Simulation summary

TeSO$_4$ (Cc, no. 9) was studied in HSE06 hybrid DFT, where its calculated least direct gap equals 4.56 eV.

Within HSE06 hybrid DFT, IrSbSe$_4$ (C2/m, no. 12) is found to have a calculated least direct gap of 1.12 eV.

AsPO$_5$ (P2$_1$2$_1$2$_1$, no. 19) was studied in HSE06 hybrid DFT, where its calculated least direct gap equals 4.70 eV and its calculated band gap with spin-orbit coupling equals 4.69 eV.

BaSmCuS$_3$ (Cmcm, no. 63) was studied in r2SCANh (remark: 4f levels left out), where its calculated least direct gap equals 2.23 eV and its calculated band gap with spin-orbit coupling equals 1.99 eV.

Within HSE06+D3, gallium telluride (GaTe) (R-3m, no. 166) is found to have a calculated least direct gap of 1.22 eV, a density of 5.69 g/cm³ and an energy above competing phases of 9 meV/atom. Experimentally, GaTe (P63/mmc) has a smallest direct gap of 1.45 eV (film, optical transmission). Experimentally, GaTe (monoclinic, C2/m) has a density of 5.44 g/cm³.

Within HSE06 hybrid DFT, Ag$_2$CdGeSe$_4$ (Pna2$_1$, no. 33) is found to have a calculated least direct gap of 1.23 eV, a density of 5.56 g/cm³ and an energy above competing phases of -19 meV/atom.

Within r2SCAN+rVV10, AlGeSe (R-3m, no. 166) is found to have a calculated least direct gap of 1.21 eV.

calcium thiogallate (CaGa$_2$S$_4$) (Fddd, no. 70) was studied in r2SCANh, where its calculated least direct gap equals 3.91 eV, its calculated band gap with spin-orbit coupling equals 3.88 eV, its density equals 3.31 g/cm³ and its energy above competing phases equals -38 meV/atom. Experiment gives it a band gap of 4.2 eV (orthorhombic).